Calculated properties

Re3S5Te (Cm) by r2SCAN+D3(BJ) -> volume 18.8 Å³/atom
Ba2CdB2O6 (C2/m), +3% uniaxial strain along [010], other dimensions held by DFT (LDA) -> energy relative to the unstrained cell 8.266 meV/atom, uniaxial stress, positive in tension 6.619 GPa
chromium silicon telluride (R-3), +1.6% uniaxial strain along [1-100] by rVV10 -> largest spin moment on one atom 3.126 μB, energy relative to the unstrained cell 1.774 meV/atom, uniaxial stress, positive in tension 1.240 GPa [expt.: unstrained CrSiTe3 (layered rhombohedral, R-3): ordered moment = 2.86 μB (single crystal, for Cr, 2 K, dc magnetization)]
Sc6Ga2N (Fm-3m), -0.5% biaxial strain in the (001) plane by DFT (LDA) -> theoretical band gap 0.00 eV
YSc5WO12 (P1), -2% biaxial strain in the (001) plane by DFT (r2SCAN) -> static dielectric constant 26.8
silver metagermanate (Cc) by DFT (LDA) (remark: doubtful: it includes the strain energy of another functional's geometry) -> formation energy -0.95 eV/atom
MoPt2 (I4/mmm) by hybrid DFT (HSE06) (remark: without LO-TO splitting) -> highest zone-center phonon 177 cm-1
Ba3MgO (Pm-3m) by DFT-PBEsol -> lattice constant a 5.496 Å, density 4.525 g/cm³, mean distance to the nearest neighbour 2.975 Å